First-principles data

Within DFT-PBEsol, Co2NiSi6 (space group P-3m1) (-1.5% biaxial strain in the (0001) plane) is found to have an average volume per atom of 12.3 Å³/atom.
Within DFT-r2SCAN, D023 HfAl3 (space group I4/mmm) (+2.25% biaxial strain in the (100) plane) is found to have an average volume per atom of 17.4 Å³/atom.
Hf5C2N3 (space group No. 139) was studied in DFT-PBEsol, where its average volume per atom equals 11.7 Å³/atom.
CoVSe4 (space group Cmmm) was studied in AM05, where its average volume per atom equals 18.6 Å³/atom.
Within MACE-MPA-0 (machine-learned potential), GaAl2Sb3 (space group No. 8) (ordered variant in Cm) is found to have an average volume per atom of 29.9 Å³/atom.
As measured, unstrained Mg3P2 (Pn-3m) has a volume of 20.75 Å³/atom (diffraction). Within DFT-PBE, Mg3P2 (space group Pn-3m) (-0.75% biaxial strain in the (111) plane) is found to have an average volume per atom of 21.6 Å³/atom.
As measured, unstrained GaAsO4 (P3121) has a volume of 13.63 Å³/atom (293 K, diffraction). α-GaAsO4 ((11-20) in-plane biaxial strain of +1.5%) was studied in MACE-MPA-0 (machine-learned potential), where its average volume per atom equals 15.5 Å³/atom.
L12 Pd3Au was studied in DFT-PBE, where its average volume per atom equals 15.9 Å³/atom.
Within DFT-r2SCAN, VCr2Sn (space group Fm-3m) (remark: doubtful) is found to have an average volume per atom of 15.1 Å³/atom.
HfV3O8 (space group No. 71) (under 3 GPa pressure) was studied in MACE-MPA-0 (machine-learned potential), where its average volume per atom equals 10.8 Å³/atom.
Ba3Ti2SnO9 (space group Cmmm) (-2.4% uniaxial strain along [100]) was studied in SevenNet-0 (machine-learned potential), where its average volume per atom equals 13.5 Å³/atom.
Fe2CoMn (space group No. 123) was studied in PET-OMat-S (machine-learned potential), where its average volume per atom equals 11.3 Å³/atom.